{"formula": "Ge5Si", "sg": "P21", "xc": "DFT (PBEsol)", "a-axis length [Å]": 5.649, "b [Å]": 5.648, "c lattice constant [Å]": 8.892}
{"formula": "ScSbSeTe2", "sg": "R3m", "xc": "PBE+D3(BJ)", "a-axis length [Å]": 4.056, "c lattice constant [Å]": 29.21, "mass density [g/cm3]": 5.996, "mean NN distance [Å]": 2.861, "average interlayer spacing [Å]": 9.736}
{"formula": "MnRuP2", "sg": "Pmc21", "xc": "DFT (PBE)", "a-axis length [Å]": 2.988, "b [Å]": 6.095, "c lattice constant [Å]": 5.464, "mass density [g/cm3]": 7.276, "mean NN distance [Å]": 2.275, "minimum distance between any two atoms [Å]": 2.244}
{"formula": "CdHg2Te3", "sg": "Imm2", "xc": "DFT (PBEsol)", "a-axis length [Å]": 4.602, "b [Å]": 13.79, "c lattice constant [Å]": 6.489, "mass density [g/cm3]": 7.232, "mean NN distance [Å]": 2.808, "minimum distance between any two atoms [Å]": 2.804}
{"formula": "BeAlB", "case": "thin film exposing the (110) face, around 9 Å in thickness", "xc": "DFT (PBEsol)", "a-axis length [Å]": 3.494, "b [Å]": 4.942, "mean NN distance [Å]": 2.104, "vertical distance between the top and bottom atoms [Å]": 7.150}
{"formula": "mawbyite (H2PbFe2As2O10)", "case": "Pt dopant on a Fe site, 16.7% Pt doping", "xc": "DFT (PBE)", "remark": "not the ground state", "a-axis length [Å]": 9.284, "b [Å]": 6.312, "c lattice constant [Å]": 7.746, "mean dopant-site bond length (CN = 6) [Å]": 2.034, "relative change in volume per atom [%]": 0.797}
{"formula": "InAlN2", "case": "(010) film, about 12 Å thick (on the ordered crystal's own axes)", "xc": "DFT (PBEsol)", "a-axis length [Å]": 3.297, "b [Å]": 5.377, "mean NN distance [Å]": 1.940, "vertical distance between the top and bottom atoms [Å]": 9.341}
{"formula": "Al4Te2SeS", "case": "As substituting for S in a sheet, 1 in 4", "xc": "DFT (PBEsol)", "a-axis length [Å]": 3.870, "b [Å]": 6.709, "vertical distance between the top and bottom atoms [Å]": 5.096, "mean dopant-site bond length (CN = 3) [Å]": 2.470, "areal strain based on area per atom [%]": 1.433}
{"formula": "rutile-type IrO2", "case": "H dopant on an O site, 1 of 16 replaced", "xc": "DFT (r2SCAN)", "a-axis length [Å]": 4.507, "c lattice constant [Å]": 3.151, "mean dopant-site bond length (CN = 3) [Å]": 1.915, "relative change in volume per atom [%]": -0.896}
{"formula": "ordered MoSSe0.5Te0.5", "sg": "P3m1", "xc": "r2SCAN+D3(BJ)", "a-axis length [Å]": 3.290, "c lattice constant [Å]": 12.96}
{"formula": "MnP-type VAs", "sg": "Pnma", "xc": "DFT (PBE)", "a-axis length [Å]": 5.863, "b [Å]": 3.339, "c lattice constant [Å]": 6.269, "mass density [g/cm3]": 6.812, "mean NN distance [Å]": 2.434, "minimum distance between any two atoms [Å]": 2.434, "measured": "a = 5.85, b = 3.366, c = 6.289 Å (powder X-ray diffraction, on the paper's own axes), density 6.28 g/cm³"}
{"formula": "TiPdCdZn", "sg": "Pmm2", "xc": "DFT (PBEsol)", "a-axis length [Å]": 2.992, "b [Å]": 4.588, "c lattice constant [Å]": 4.658}
{"formula": "SiO2", "sg": "P6322", "xc": "DFT (PBEsol)", "a-axis length [Å]": 5.077, "c lattice constant [Å]": 8.602, "measured": "a = 5.05, c = 8.25 Å (tridymite, hexagonal P6322, high-temperature form, exists 350-465 C)"}
{"formula": "ferroelectric LiNbO3", "sg": "R3c", "case": "Mn dopant on a Li site, 1 of 8 replaced", "xc": "DFT (PBE)", "a-axis length [Å]": 5.210, "c lattice constant [Å]": 14.02, "mean dopant-site bond length (CN = 6) [Å]": 2.186, "relative change in volume per atom [%]": 1.048}
{"formula": "beta-BiI", "sg": "C2/m", "case": "S dopant on an I site (site 2 of 2), 1 of 12 replaced", "xc": "r2SCAN+D3(BJ)", "a-axis length [Å]": 14.64, "b [Å]": 4.346, "c lattice constant [Å]": 10.66, "mean dopant-site bond length (CN = 2) [Å]": 2.601, "relative change in volume per atom [%]": -2.669}
{"formula": "SnSi4C5", "sg": "P3m1", "xc": "DFT (PBE)", "a-axis length [Å]": 3.197, "c lattice constant [Å]": 13.16}